Formula & Symmetry & Case & experiment & Functional & Calculated smallest direct gap [eV] \\
\hline
Cs5F4Cl & C2/m, #12 & +2.25% shear, axes [100] and [010] & - & DFT-LDA & 5.353 \\
SnSi3 & R3m, #160 & - & - & B1WC & 1.123 \\
SrBaSSe & R3m, #160 & - & - & HSE06 hybrid DFT & 3.430 \\
CdInPSe & R3m & -4.5% uniaxial strain along [0001] & - & r²SCAN+D3(BJ) & 0.764 \\
CuCd2AlSe4 & I-42m, #121 & at the lattice parameters of CuZn2AlSe4 & - & HSE06 hybrid DFT & 2.224 \\
GaAlN2 & R3m, #160 & - & - & DFT-LDA & 2.847 \\
RbKNaAs & F-43m, #216 & - & - & SCAN+rVV10 & 1.201 \\
Cs2GeF2Cl4 & I4/mmm & +2% biaxial strain in the (001) plane & - & DD-PBE0 & 6.946 \\
SrO3 & Aea2, #41 & +3% shear, axes [100] and [010] & - & HSE06 hybrid DFT & 4.415 \\
Al2CO & R-3m, #166 & +2.25% biaxial strain in (10-10), no Poisson relaxation & - & PBE0 & 2.176 \\
Ba3SnS4 & Pmm2, #25 & pressure: 6 GPa & - & HSE06 hybrid DFT & 1.722 \\
Mg3Se2Te & Imm2 & - & - & mBJ & 3.284 \\
KRb3Pt2H4 & P-4m2, #115 & - & - & ωB97X & 6.848 \\
SrMgNI & P-3m1, #164 & - & - & TM & 1.213 \\
MgZnCdSnSe4 & I-4, #82 & - & - & GW (G0W0 from r²SCAN) & 2.493 \\
ThNF & R-3m, #166 & - & band gap = 3.0 eV (approximate experimental value) & HSE06 hybrid DFT & 3.273 \\